With r²SCAN, we obtain for Co2BeSi (space group No. 225) a total magnetic moment per atom of 0.0 Bohr magnetons per atom.
With r²SCAN, we obtain for V3B8 (space group No. 69) a shear modulus of 232 GPa and an elastic modulus (E) of 536 GPa.
Calculations on Ag2Pd3O9 (space group No. 71) with r²SCAN yield a volume of 11 Å³/atom.
Calculations on La5Bi2Th3SbO8Te (space group No. 99) with HSE yield a total magnetic moment per atom of 0.0 Bohr magnetons per atom.
With r2SCAN+rVV10, we obtain for CsTmCoS3 (space group No. 63) (remark: 4f moments left out) a total magnetic moment per atom of 0.0 Bohr magnetons per atom.
Calculations on ZnAl2SiN4 (space group No. 31) (temperature: 300) with Boltzmann equation in PET-MAD, on a structure that the potential relaxed and DFT didn't yield a direction-averaged lattice thermal conductivity at room temperature from the phonon BTE with a machine-learning interatomic potential of 60.23 W/mK, a lattice thermal conductivity (LTC) along the highest-LTC direction, MLFF-based BTE, 300 K of 61.75 W/mK, a MLIP-BTE phonon thermal conductivity at room temperature, minimised over all directions of 57.31 W/mK, a highest-to-lowest directional ratio of lattice thermal conductivity κ_l at room temperature obtained by solving the BTE with a machine learning potential (MLP) of 1.08, a direction-averaged LTC in the isotopically pure limit at room temperature (MLP-based phonon BTE) of 62.64 W/mK and a mean frequency-normalised phonon linewidth at room temperature from MLIP-based Boltzmann transport of 0.48 %.
With r2SCANh, we obtain for ZnAl2SnN4 (space group No. 82) a total magnetic moment per atom of 0.0 Bohr magnetons per atom.
With r²SCAN, we obtain for Pb (space group No. 194) an enthalpy of formation of 0.0 eV per atom.
Calculations on HgCdP4 (space group Pc) (carriers: holes, per-atom: 0.1) with r²SCAN yield a superconducting critical temperature T_c at a hole concentration of 0.1 per atom in r2SCAN of 15.5 K, a superconducting critical temperature T_c at a hole doping of 0.1 per atom (anisotropic theory, r2SCAN) of 16.5 K, an electron-phonon coupling strength calculated with r2SCAN at a hole concentration of 0.1 per atom of 1.38 and a logarithmic average phonon frequency ω_log at 0.1 holes per atom in r2SCAN of 11.4 meV.
With strained cells' levels (r2SCAN, without spin-orbit coupling), we obtain for AgScSe2 (space group No. 227) (temperature: 300, bands: hse06, carriers: holes, doping: 19) a deformation potential constant for holes of 2.8 eV.
With r2SCAN+rVV10, we obtain for CaBeI4 (space group No. 62) a volume of 37 Å³/atom.
With r²SCAN, we obtain for KTl6In7S14 (space group No. 148) an enthalpy of formation of -0.8 eV per atom.
With HSE, we obtain for Mg3CdTe4 (space group No. 31) a theoretical electronic band gap of 2.8 eV. In experiments on Mg3CdTe4 (alloy, F-43m), the band gap is 2.8 eV (film).
With GGA-PBEsol, we obtain for ZrN (space group P63/mmc) a phonon-limited resistivity along the most conductive direction at room temperature of 7.12 μΩ·cm, a ρ_max/ρ_min over crystal directions of 3.69, a ρ_ph(77 K) from Ziman's resistivity formula of 0.94 μΩ·cm, a temperature coefficient of resistivity (TCR) due to electron-phonon scattering at room temperature of 0.455 % per K, a Drude transport lifetime τ_tr at room temperature of 13.0 fs and an unscreened plasma energy ħω_p calculated with the PBEsol functional of 5.20 eV. Experiment gives ZrN (Fm-3m) a plasma energy of 8.08 eV (film, Drude-Lorentz fit to a published dielectric function).
Calculations on Ga2(CN2)3 (space group No. 167) with HSE yield a total magnetic moment per atom of 0.0 Bohr magnetons per atom.
With r²SCAN, we obtain for the Mo4RuSi3(112) surface (space group No. 140) an E_surf of 2.3 J/m^2.